DFT results

Calculations on Au4 Ca1 P2 in R-3m with AM05 yield a mean atomic volume of 18 Å³/atom. With PBEsol, we obtain for SnPb2SSe2 in P-3m1 a mean atomic volume of 27 Å³/atom. Calculations on Al3 Ba1 Zn1 in I-4m2 with optB86b-vdW yield a mean atomic volume of 23 Å³/atom. Calculations on Rh3 Sr1 Zn2 in P6/mmm with optB88-vdW yield a mean atomic volume of 18 Å³/atom. Calculations on Al5 Co1 Y1 in P4/mmm with PBEsol yield a mean atomic volume of 17 Å³/atom. Calculations on full-Heusler LiPd2Si with HSE06 yield a mean atomic volume of 13 Å³/atom. Calculations on Al1 B1 Cu2 Se4 in I-4 (-3% [001] uniaxial strain) with PET-MAD-S 1.6 (machine-learned potential) yield a mean atomic volume of 19 Å³/atom. Calculations on Rb2LiIrCl6 in I4/m with LDA yield a mean atomic volume of 22 Å³/atom. Calculations on Ba1 O3 Sr2 in Cmcm with PBEsol yield a mean atomic volume of 18 Å³/atom. Calculations on SnSe2 in R3m with vdW-DF2 (remark: doubtful: it relaxed to a cell whose proportions differ from the given one's by over 8%) yield a mean atomic volume of 30 Å³/atom. Experimentally, SnSe2 (P-3m1) has a volume of 25.74 Å³/atom (diffraction). With PBEsol, we obtain for Ge2 Mo1 Si2 Ti3 in Pmm2 a mean atomic volume of 15 Å³/atom. With optPBE-vdW, we obtain for Ga1 Pd8 in I4/mmm a mean atomic volume of 15 Å³/atom.